C10H20MgO12 (P-1): calculated and measured properties

Volume: calculated: PET-OMat-S+D3(BJ) (machine-learned potential) 8.57 Å³/atom; r²SCAN+D3(BJ) 8.337 Å³/atom; r²SCAN+rVV10 8.26 Å³/atom; rVV10 8.524 Å³/atom; HSE06+D3(BJ) 8.533 Å³/atom | expt.: 8.84 Å³/atom (296 K, diffraction)